Calculated properties

stishovite (SiO2) (space group P42/mnm) was studied in PBE0@PBE, where its theoretical direct gap E_g,dir equals 8.438 eV. When SiO2 (P42/mnm) is measured, the optical gap is 8.75 eV (single crystal, 290 K, optical absorption threshold).
HgZrN2 (space group R-3m) was studied in MACE-MPA-0 (machine-learned potential), where its elastic constant C11 equals 252.8 GPa, its elastic constant C12 equals 146.9 GPa, its elastic constant C13 equals 105.4 GPa, its elastic constant C33 equals 187.4 GPa and its elastic constant C44 equals -76.08 GPa.